Simulation summary

pyrochlore Nd₂Sn₂O₇
functional: r2SCAN
electron effective mass mn* (density of states): 0.35 m0
effective density of states in the conduction band at 300 K: 5.1e+18 cm⁻³
energy separation to the next conduction band: 1.52 eV
hole effective mass: 2.0 m0
effective hole mass for density of states calculations: 4.4 m0
Nv at 300 K: 2.3e+20 cm⁻³

K2AuTaS4 (Fddd)
functional: HSE06
calculated VBM–CBM gap: 3.08 eV

RbOsOCl₄ (C2/m)
functional: r²SCAN+rVV10
principal EFG component Vzz at the Rb site: 3.55 ×10²¹ V/m²
quadrupole asymmetry parameter for rubidium: 0.90
magnitude of the Rb quadrupole coupling constant: 11.5 MHz
highest zero-field quadrupole resonance frequency of the Rb nuclei: 6.46 MHz
principal EFG component Vzz at the O site: 5.50 ×10²¹ V/m²
quadrupole asymmetry parameter for oxygen: 0.14

GdV₆Sn₆ (P6/mmm)
functional: r2SCAN
magnetization M: 0.38 μ_B/atom
observed: saturation moment per atom 0.5385 μB (MgFe6Ge6-type hexagonal, single crystal, in a saturating field, 2 K, isothermal magnetisation)

CrAu₆Zn₂ (P1̄)
functional: r2SCAN
V/N: 16.5 A^3/atom

CdZnTe₂ (I4̄2d)
functional: r2SCAN
bandgap (r2SCAN, SOC not included): 1.48 eV

ZrTi₅ (P6̄2m)
functional: r2SCAN
shear modulus: 44.0 GPa
Young's modulus (Y): 117 GPa
lateral contraction ratio ν: 0.33
mass density: 4.99 g/cm^3
modulus of hydrostatic compression: 111 GPa
elastic anisotropy index Aᵁ: 0.11

Nb₃VMo₈ (Immm)
functional: r2SCAN
incompressibility: 241 GPa

CaRu2Zn3 (P6/mmm)
functional: r2SCAN
R at λ = 450 nm: 49 %
R at λ = 550 nm: 52 %
R at λ = 633 nm: 55 %
R at λ = 650 nm: 56 %

In2O(PO4) (P-1)
functional: r²SCAN shifted to the HSE06 gap
direct absorption onset at α = 1 μm⁻¹: 3.59 eV
calculated absorption edge offset above Eg: 0.25 eV
direct absorption onset at α = 10 μm⁻¹: 3.64 eV
coefficient of direct absorption for 589 nm light: 0.00 per μm
theoretical maximum power conversion efficiency of a 0.5 μm thick solar cell from direct absorption: 0.8 %

ErAgP₂Se₆ (P3̄1c)
functional: r²SCAN+rVV10
nearest-neighbour P–Se distance: 2.19 Å
nearest-neighbour Er–Se distance: 2.83 Å
nearest-neighbour Ag–Se distance: 2.90 Å

C₂H₃AgN₃O₄Re (P1̄)
functional: r²SCAN+rVV10
calculated minimum direct band gap: 2.98 eV
calculated SOC-corrected band gap: 2.88 eV

C₄H₃N₃ (Pc)
functional: r²SCAN+rVV10 shifted to the HSE06 gap
direct absorption onset at α = 1 μm⁻¹: 5.54 eV
calculated absorption edge offset above Eg: 0.13 eV
direct absorption onset at α = 10 μm⁻¹: 5.54 eV
coefficient of direct absorption for 589 nm light: 0.00 per μm
theoretical maximum power conversion efficiency of a 0.5 μm thick solar cell from direct absorption: 0.0 %

SrMg9Ag2 (I41/amd)
functional: r2SCAN
Fermi-level DOS projected onto Sr 4d orbitals (per eV per Sr atom): 1.37
Fermi-level DOS projected onto Ag 4d orbitals (per eV per Ag atom): 0.027

K2AcNpS4 (P2/m)
functional: r²SCAN+rVV10
largest spin magnetic moment in an atom-centered sphere: 3.69 μB

C16H14CuI2N2O5 (P-1)
functional: r²SCAN+rVV10
μ_Cu: 0.67 μB